At the PBEsol+SOC level, a nanosheet of GaInS2 (under an in-plane biaxial strain of -1%) shows a computed bandgap of 2.2 eV. According to PET-OMAD-S+D3(BJ) (machine-learned potential), In2Ga2SeTe3 (Fmm2) (-2.25% biaxial strain in the (001) plane, other dimensions held) has a strain energy of 8.685 meV atom⁻¹ and an avg. in-plane stress (+ = tension) of -2.590 GPa. At the DFT (PBE) level, Ni6CoMn (Pmm2, orthorhombic) (uniaxial [001] strain of +4.5%, laterally clamped) shows an average nearest-neighbour interatomic distance of 2.479 Å, a shortest Ni–neighbor distance in the first coordination shell of 2.440 Å and a longest Ni–X distance (X = first-shell neighbor) of 2.682 Å. According to Vashishta (force field), InP (-2% isotropic strain within the (001) plane) has a strain energy of 6.226 meV atom⁻¹ and an avg. in-plane stress (+ = tension) of -1.997 GPa. At the DFT-LDA level, L12 PtFe3 (Pm-3m, cubic) (remark: doubtful) shows a V/N of 11 A^3/atom. In experiments on it, the volume is 14.49 Å³/atom (diffraction). According to HSE06 hybrid DFT, AlGaYN3 (P3m1, trigonal) (keeping the InGaAlN3 lattice) has a computed bandgap of 3.0 eV. At the LAK level, Ga2Te5 (I4/m, tetragonal) shows a V/N of 36 A^3/atom. According to DFT (PBE), Cd2SSe (Cm) (+1% biaxial strain in the (100) plane) has a unit-cell edge length a of 15.65 Å, a lattice constant b of 4.323 Å, a c-axis lattice parameter of 10.29 Å, a volumetric mass density of 4.994 g/cm³, an average nearest-neighbour interatomic distance of 2.600 Å and a shortest Se–neighbor distance in the first coordination shell of 2.654 Å.